First-principles data

At the r2SCAN level, TaIrCu4 (F-43m) (remark: doubtful) shows an electron-phonon interaction constant lambda of 0.104 and an electronic mean free path at room temperature of 15.83 nm.
According to MS-B86bl, C15 Cr₂Nb (Fd3̄m, no. 227) (+1.6% uniaxial deformation along [001]) has a calculated E_gap of 0.00 eV.
According to HSE06, In3AlPSb3 (Amm2) has a calculated min. direct gap of 0.417 eV and a hole effective mass mh* harmonically averaged over directions of 0.097 mₑ.
At the r2SCAN level, Al4N3P (P-43m) (+1.5% biaxial strain in the (001) plane) shows a lowest ω_opt(Γ) (< 0 if imaginary) of 250.6 cm-1, a κl,avg (300 K) of 63.31 W m-1 K-1, an in-plane (⊥ c) lattice thermal conductivity at room temperature of 64.33 W m-1 K-1, a c-axis phonon thermal conductivity κph at room temperature of 61.28 W m-1 K-1 and a directionally averaged lattice thermal conductivity at room temperature without isotope scattering of 63.32 W m-1 K-1.
At the PET-OMat-S (machine-learned potential) level, Cr₂NbC₂N (Amm2, no. 38) (remark: without LO-TO splitting) shows a highest phonon wavenumber at q = 0 (without LO–TO splitting) of 651 cm-1.
At the HSE06+D3 level, AsCl2Br (P1) (at 4 GPa) (remark: without LO-TO splitting) shows a highest phonon wavenumber at q = 0 (without LO–TO splitting) of 368 cm-1.
According to r2SCAN, beryllium oxide (P6₃/m, no. 176) (at 3 GPa) (remark: without LO-TO splitting) has a highest phonon wavenumber at q = 0 (without LO–TO splitting) of 1077 cm-1. In the lab, BeO (bromellite, P63mc) at ambient pressure shows a highest zone-centre phonon of 1097 cm⁻¹ (Raman).
According to OFR2, AlCuRu₂ (Fm3̄m, no. 225) has a formation energy of -0.07 eV atom⁻¹.
At the r2SCAN level, MgSc2Ir (P4/mmm) shows a formation energy of -0.62 eV atom⁻¹.
At the MS-PBEl level, rock salt tin selenide shows a volume per atom of 27.3 Å³/atom. In the lab, it shows a volume of 27.27 Å³/atom (diffraction).
At the HSE06 level, Mo₂H (C2/m, no. 12) shows a volume per atom of 11.0 Å³/atom.
According to M05-2X, Li2ZrF6 (P-31m) has a calculated min. direct gap of 13.27 eV.